{"compound": "DyHO2", "space_group": "P2_1/m", "method": "PBEsol", "V/N [Å³/atom]": 10.8}
{"compound": "CoNiCl6", "space_group": "P-31m", "method": "rev-vdW-DF2", "V/N [Å³/atom]": 21.1}
{"compound": "Y2TiIr3", "space_group": "P4/mmm", "method": "r2SCAN", "V/N [Å³/atom]": 18.2}
{"compound": "W2Pd2AgAu", "space_group": "Imma", "system": "at 8 GPa", "method": "PBEsol", "V/N [Å³/atom]": 15.0}
{"compound": "Cu3IrIn8", "space_group": "Pm-3m", "system": "at p = 1.5 GPa", "method": "r2SCAN+SOC", "V/N [Å³/atom]": 20.6}
{"compound": "TiPdGe", "space_group": "Pnma", "method": "PET-OMat-S (machine-learned potential)", "V/N [Å³/atom]": 15.8, "observed": "TiPdGe (P-62m): volume 15.52 Å³/atom (293 K, diffraction)"}
{"compound": "NiSb4Te7", "space_group": "P-3m1", "method": "r2SCAN+rVV10", "V/N [Å³/atom]": 30.0}
{"compound": "Pd2In3", "space_group": "P6_3/mmc", "method": "r2SCAN", "V/N [Å³/atom]": 21.4}
{"compound": "EuHgGe", "space_group": "Imm2", "method": "PBE+U", "V/N [Å³/atom]": 25.8}
{"compound": "HfCuIr2Co2Al2", "space_group": "P-4m2", "system": "-1.5% biaxial strain in the (001) plane", "method": "r2SCAN", "V/N [Å³/atom]": 13.2}
{"compound": "NaC9H7O7", "space_group": "P-1", "system": "-1% strain applied along the [001] axis", "method": "PET-OMAD-S (machine-learned potential)", "V/N [Å³/atom]": 10.2, "observed": "unstrained NaC9H7O7 (P-1): volume 10.08 Å³/atom (296 K, diffraction)"}
{"compound": "PdAu4", "space_group": "Immm", "method": "r2SCAN", "V/N [Å³/atom]": 17.0}